Q: What does r2SCANh give for ThSn₂O₆ in No. 162?
A: The computed minimum direct energy gap is 5.12 eV, the volumetric mass density is 7.56 g/cm³ and the ΔE vs. competing phases is 78 meV per atom.

Q: What does HSE06 hybrid DFT give for AgSbSe₂ in No. 166?
A: The computed minimum direct energy gap is 0.96 eV.

Q: What does HSE06 hybrid DFT give for Zr₂Se₅S in No. 2?
A: The computed minimum direct energy gap is 1.40 eV.

Q: What does HSE06 hybrid DFT give for BaMg₂Sb₂ in No. 164?
A: The computed minimum direct energy gap is 2.11 eV.

Q: What does r2SCAN+U give for Li₃MgCo₄O₈ in No. 166?
A: The computed minimum direct energy gap is 2.01 eV.

Task: estimate the HSE06 hybrid DFT result for ReTeCl in No. 2.
Answer: computed minimum direct energy gap 1.70 eV

Q: What does HSE06+D3 give for Mg(PO₂F₂)₂·2H₂O in No. 2?
A: The computed minimum direct energy gap is 7.52 eV, the volumetric mass density is 2.32 g/cm³ and the ΔE vs. competing phases is 14 meV per atom.

Q: What does r2SCAN meta-GGA give for BePO₃F in No. 146?
A: The computed minimum direct energy gap is 7.32 eV.

Q: What does HSE06 hybrid DFT give for SrCdHf2O6 in R3?
A: The computed minimum direct energy gap is 4.51 eV.

Task: estimate the PBE0 result for KNbF₆ in No. 216.
Answer: computed minimum direct energy gap 8.67 eV, volumetric mass density 2.45 g/cm³ and ΔE vs. competing phases 72 meV per atom

Task: estimate the r2SCAN meta-GGA result for LiScO₂ in No. 141.
Answer: computed minimum direct energy gap 4.54 eV

Measurements on CuI (F-43m) find a band gap of 2.95 eV.
Task: estimate the HSE06 hybrid DFT result for γ-CuI in No. 216.
Answer: computed minimum direct energy gap 2.72 eV